DFT results

With DFT (PBEsol), we obtain for Ti3N4 (R-3m, #166) a formation energy of -1.40 eV per atom.

With RS-DDH, we obtain for Zn2AsBr (I-42d, #122) (at the lattice parameters of Zn2PBr) a calculated band gap of 2.38 eV.

With DFT (PBEsol), we obtain for Sc2ZnSnO6 (R3, #146) (-2% strain applied along the [0001] axis) a lowest optical phonon at the zone centre (negative if imaginary) of 120.2 cm⁻¹, a mean electronic relative permittivity of 4.762, a long-wavelength refractive index (mean over directions) of 2.182 and a birefringence (extraordinary less ordinary index) of -0.080.

With r2SCAN meta-GGA, we obtain for Mg3HgSe4 (Cmmm, #65) (at the lattice parameters of Mg3HgS4) (remark: doubtful: the gap is so narrow that the bands may be crossed or inverted) a calculated band gap of 0.07 eV.

Calculations on BSi2As (I-42d, #122) (at the lattice parameters of BSi2P) with r2SCAN+rVV10 (remark: doubtful: the gap is so narrow that the bands may be crossed or inverted) yield a calculated smallest direct gap of 0.121 eV.

Calculations on CoPt2NiSi2 (R3m, #160) (under biaxial strain of +1.5% in the (0001) plane) with WC yield a density of states within about 0.2 eV of the Fermi level of 0.344 states/eV per atom.

With r2SCAN meta-GGA, we obtain for SnSi4C (Cm, #8) a density of states within about 0.4 eV of the Fermi level of 0.182 states/eV per atom and a highest zone-centre vibration of the computed cell of 722.2 cm⁻¹.

In experiments on PbSe2 (I4/mcm) at ambient pressure, a = 6.427, c = 7.703 Å (powder X-ray diffraction). Calculations on PbSe2 (I4/mcm, #140) (external pressure of 1 GPa) with r2SCAN meta-GGA yield a lattice constant a of 6.443 Å, a lattice constant c of 7.738 Å, a density of 7.550 g/cm³, a mean distance to the nearest neighbour of 2.642 Å, a shortest distance from Pb to its first shell of neighbours of 3.182 Å and a longest distance from Pb to its first shell of neighbours of 3.182 Å.